First-principles data

NaCsSe (space group P4/nmm) by GGA-PBEsol => mass per unit volume 3.541 g/cm3, average nearest-neighbor distance 2.980 Å, lattice constant a 5.088 Å, unit-cell parameter c 8.509 Å, average Cs-site bond length (4 nearest neighbors) 3.438 Å [experimental value: a = 4.99, c = 8.087 Å (diffraction)]
Pd8In3Sn (space group P-6m2, No. 187) by MACE-MPA-0 (machine-learned potential) (remark: without LO-TO splitting) => maximum zone-center phonon frequency (no LO-TO splitting) 184 cm⁻¹
RuMoP (space group P-62m, No. 189), on the lattice of ZrMoP by optB88-vdW => DOS at the Fermi level 1.250 states/eV per atom, spin polarisation near the Fermi level -12.13 %, largest single-site spin moment (m_max) 0.277 Bohr magnetons
LuTaO4 (space group P-4m2, No. 115), at 9 GPa by PBE0@PBE => theoretical minimum direct band gap 5.822 eV
ScMn6Sn6 (space group P6/mmm, No. 191), spins alternating (0001) planes by LDA (VWN) (remark: doubtful: it includes the strain energy of another functional's geometry) => E − EFM (FM-initialized reference) 61.29 meV per Mn atom
Y2ScGaAlN5 (space group Cm), -0.75% uniaxial strain along [100] by GGA-PBEsol => longest Ga–neighbour distance in the first coordination sphere 2.203 Å, mean ε_trans 0.187 %
Hf2VRu3Si3 (space group Amm2, No. 38) by SevenNet-0 (machine-learned potential) => lowest zone-center optical phonon frequency (negative if imaginary) 85.27 cm⁻¹
4H-SiC by Vashishta (force field) => mean atomic volume 10.3 Å³ per atom [experimental value: SiC (R3m): volume 10.35 Å³/atom (diffraction)]
NiAg (space group R-3m, No. 166) by r2SCAN meta-GGA => ΔEf 0.33 eV/atom
orthorhombic NiGe (space group Pnma), +2% biaxial strain in the (001) plane by GGA-PBEsol => DOS within ~0.2 eV of EF 0.281 states/eV per atom, E(ε) − E(0) 7.233 meV per atom, half-trace of the in-plane stress tensor (compression negative) 4.307 GPa
GaBP2 (space group P3m1) by PET-MAD-S 1.6 (machine-learned potential) => shear modulus (VRH average) 80.72 GPa, Hill-averaged Young's modulus 195.3 GPa, single-crystal elastic constant C11 212.9 GPa, single-crystal elastic constant C12 56.65 GPa, single-crystal elastic constant C13 43.40 GPa, single-crystal elastic constant C33 305.9 GPa
Hf2CrN3 (space group I4/mmm, No. 139) by GGA-PBE => DOS within ~0.2 eV of EF 0.347 states/eV per atom, spin polarisation near the Fermi level 6.99 %, largest single-site spin moment (m_max) 2.592 Bohr magnetons
In2SbAs (space group P-4m2), at 4 GPa by GGA-PBEsol => theoretical band gap 0.00 eV [experimental value: InAs0.50Sb0.50 (alloy, zinc blende, F-43m): band gap 0.11 eV (film, 5 K, magneto-infrared transmission)]
Na2BiSbO6 (space group R3, No. 146) by SCAN => theoretical band gap 2.07 eV
cubic PbTiO3 (space group Pm-3m) by DFT-LDA => mean atomic volume 11.7 Å³ per atom [experimental value: PbTiO3 (P4mm): volume 12.67 Å³/atom (158 K, diffraction)]
ScFe2VO6 (space group Cmc2_1, No. 36) by PBE+U => largest single-site spin moment (m_max) 3.730 Bohr magnetons